Computed values

compound & space group & system & method & remark & result & experimental value \\
\hline
Cs$_3$PtH$_5$ & P4/mbm, #127 & - & r²SCAN & - & ρ$_{calc}$ 4.80 g/cm³; E$_{compound}$ − E$_{competing}$ phases 3 meV per atom; cohesion energy 2.59 eV/atom & - \\
sulfur-bridged dimer H$_2$P–Si–S–Si(O)(O)–OCH$_3$ & - & - & GGA-PBE & - & strain and steric energy penalty 1.79 eV per dimer; E$_{ion}$ 4.09 eV & - \\
CaInN & P4/nmm, #129 & - & r2SCAN+rVV10 & - & ρ$_{calc}$ 5.19 g/cm³; cohesion energy 3.95 eV/atom; density of states at the Fermi level 0.12 per eV per atom & - \\
Pr$_2$Ni$_3$As$_4$ & P-4m2, #115 & - & r²SCAN & - & formation energy -0.94 eV/atom & - \\
Mg$_3$O$_2$(OH)$_2$ & R-3m, #166 & - & evGW0 from r2SCAN & - & minimum vertical QP gap in eigenvalue-only self-consistent GW with fixed W (evGW0) 8.04 eV & - \\
InAlSiSe$_4$ & I222, #23 & (1 1 0) slab & HSE06, with the vacuum from r2SCAN & - & HSE06 ionisation potential (IP) for the lowest-energy facet 5.63 eV; electron affinity χ calculated with HSE06 2.64 eV & - \\
YCu & Pm-3m, #221 & - & GGA-PBE & - & formation energy -0.25 eV/atom & formation enthalpy = -39 kJ/mol \\
Sr5Ge3 & I4/mcm & - & GGA-PBE & - & ρ$_{calc}$ 4.10 g/cm³; E$_{compound}$ − E$_{competing}$ phases 3 meV per atom; cohesion energy 2.96 eV/atom; density of states at the Fermi level 0.37 per eV per atom & - \\
CsRu2P2 & Amm2 & - & r2SCAN+rVV10 & - & ρ$_{calc}$ 5.51 g/cm³; E$_{compound}$ − E$_{competing}$ phases 66 meV per atom; cohesion energy 4.91 eV/atom; density of states at the Fermi level 0.41 per eV per atom & - \\
(NO$_2$)ClO$_4$ & C2/c, #15 & - & r²SCAN & - & formation energy 0.04 eV/atom & formation enthalpy = 8.7 kcal/mol (solid, 298 K) \\
KCu2NbS4 & Ama2 & - & r²SCAN & - & calculated energy gap 1.94 eV & - \\
SmCo2Ni2Sb & Cmmm & - & r²SCAN & 4f moments left out & max. atomic moment 1.92 Bohr magnetons; J$_s$ 0.57 T; absolute value of the spin polarization at E$_F$ 44 %; energy advantage of parallel spin alignment over the best alternative arrangement 13 meV per magnetic atom & - \\
KBrF$_6$ & R-3m, #166 & - & r²SCAN & - & magnetic moment per atom 0.00 Bohr magnetons per atom & - \\
NV⁻ center in diamond with Si at the cap and side sites under (+1, +0.5, 0)% strain & - & - & PBE (216 sites) & - & zero-field splitting parameter D 2182 MHz; rhombic zero-field splitting parameter E 43.9 MHz; dipolar hf parameter b (¹³C, C1) 22.1 MHz & - \\
Ni$_2$SbTe & P-6m2, #187 & - & r²SCAN & - & magnetic moment per atom 0.00 Bohr magnetons per atom & - \\
orthorhombic perovskite NaMgH$_3$ & - & element: H, temperature: 600, vacancies: 2 & PET-MAD, by classical dynamics & - & log10 H self-diffusivity (or upper limit) in MD simulations with a universal machine-learned force field at T = 600 K and 2% H-site vacancy concentration -6.03 cm²/s; log₁₀ H-ion conductivity (or upper bound) at 600 K with 2% H vacancies from MD with a universal interatomic potential -0.63 S/cm; E$_a$ for H diffusion (2% H-site vacancies, uMLIP-MD) 0.27 eV & - \\